Computed values

* Ga2Te3 [I4_1md, no. 109], lattice fixed to that of Al2Te3: r2SCANh theoretical smallest direct gap 1.862 eV
* S4SiZr [I4_1/amd, no. 141]: DFT-PBEsol theoretical smallest direct gap 1.737 eV
* CsPo [Pbam, no. 55]: B3PW91 theoretical smallest direct gap 1.895 eV
* AsGa2In4P5 [P3m1, no. 156], +1.5% strain applied along the [1-100] axis: r2SCANh theoretical smallest direct gap 0.932 eV
* CaO6V2 [C2/m, no. 12], (001)-plane biaxial strain: +2.4%: vdW-DF2 theoretical smallest direct gap 2.739 eV
* RbZn4P3 [R-3m]: DFT-HSE06 theoretical smallest direct gap 1.315 eV
* BaSnS3 [Cmcm]: DFT-HSE06 theoretical smallest direct gap 0.920 eV, orientationally averaged effective hole mass (harmonic average) 0.643 m0
* C34H42N6NiS4 [P-1, no. 2]: r2SCANh theoretical smallest direct gap 1.193 eV
* Bi2Ge3Te6 [R-3m, no. 166], strained +3.6% in shear between [1-100] and [0001]: DFT-HSE06 theoretical smallest direct gap 1.011 eV [experiment: unstrained Bi2Ge3Te6 (R-3m): band gap 0.24 eV (0 K, intrinsic conductivity against temperature)]
* Mg4O8SnTi [P-1, no. 2]: DFT-PBEsol theoretical smallest direct gap 2.575 eV
* CF5NS2 [P-1, no. 2]: r2SCAN0 theoretical smallest direct gap 5.780 eV
* Se [C222_1, no. 20], -1% strain applied along the [010] axis: QSGW theoretical smallest direct gap 2.364 eV [experiment: unstrained Se (P3221): smallest direct gap 1.95 eV (at an unstated temperature)]
* Ba2H2Se [I4/mmm, no. 139], -0.8% strain applied along the [100] axis: ωB97X theoretical smallest direct gap 7.605 eV
* CdZn5STe3Se2 [Pm], on the lattice of MgZn5STe3Se2: TASK theoretical smallest direct gap 2.086 eV
* Cd3SSe3Zn [P3m1, no. 156], [1-100] axis strained by +1.5%, remaining dimensions unchanged: PBE0-1/3 theoretical smallest direct gap 2.750 eV
* Mg8S5Se2Te [P3m1, no. 156]: WC theoretical smallest direct gap 1.207 eV
* AgCa2S4Sc [P2/m, no. 10], +2.4% strain applied along the [100] axis: DFT-PBEsol theoretical smallest direct gap 0.800 eV
* CsLiS2Zn [I-4m2, no. 119]: DFT-HSE06 theoretical smallest direct gap 3.722 eV
* GaS3Sb [R3m, no. 160]: r2SCAN0 theoretical smallest direct gap 2.093 eV
* Ba2Lu2O5 [Ima2, no. 46], +1.5% (100) biaxial strain, out-of-plane dimension fixed: DFT-HSE06 theoretical smallest direct gap 3.841 eV
* Pt4S10Sn [C2/m, no. 12], pressurized to 1.5 GPa: r2SCAN+D3(BJ) theoretical smallest direct gap 1.075 eV
* Br5Ca4Sb [C2/m, no. 12], -1.5% strain applied along the [010] axis: DFT-HSE06 theoretical smallest direct gap 2.035 eV, orientationally averaged effective hole mass (harmonic average) 0.529 m0, strain energy per atom 0.970 meV atom⁻¹, applied uniaxial stress (σ > 0 for tension) -0.613 GPa
* OsGa2 [Fddd]: GLLB-SC theoretical smallest direct gap 1.214 eV
* perovskite BiO3Sr, strained +1.5% in shear between [100] and [010]: DFT-HSE06 theoretical smallest direct gap 2.223 eV, strain energy per atom 0.715 meV atom⁻¹, τ 0.990 GPa
* Mg6SeTe5 [C2/m, no. 12], -3.6% strain applied along the [010] axis: TPSSh theoretical smallest direct gap 1.495 eV
* Sc2Se3Sn3Te3 [C2/m, no. 12]: DFT-HSE06 (remark: doubtful: the gap is so narrow that the bands may be crossed or inverted) theoretical smallest direct gap 0.688 eV
* In6S3Se2Te [P3m1, no. 156], -1% strain applied along the [11-20] axis: HSE06+D3 theoretical smallest direct gap 0.680 eV, strain energy per atom 0.590 meV atom⁻¹, applied uniaxial stress (σ > 0 for tension) -0.610 GPa
* scheelite-type GeHfO4: DFT-HSE06 theoretical smallest direct gap 6.405 eV
* Kr [P63/mmc], at 8 GPa: rev-vdW-DF2 theoretical smallest direct gap 7.694 eV [experiment: Kr (solid, Fm-3m) at ambient pressure: band gap 11.6 eV (single crystal)]
* ordered Ge0.6Si0.4 [Imma, no. 74]: HSEsol theoretical smallest direct gap 0.962 eV
* AgCdLiS4Si [I-4, no. 82]: DFT-HSE06 theoretical smallest direct gap 3.154 eV, orientationally averaged effective hole mass (harmonic average) 1.086 m0
* Bi2O6PbSn [R3, no. 146], lattice fixed to that of FeBi2PbO6: GW (G0W0@r2SCAN) theoretical smallest direct gap 3.010 eV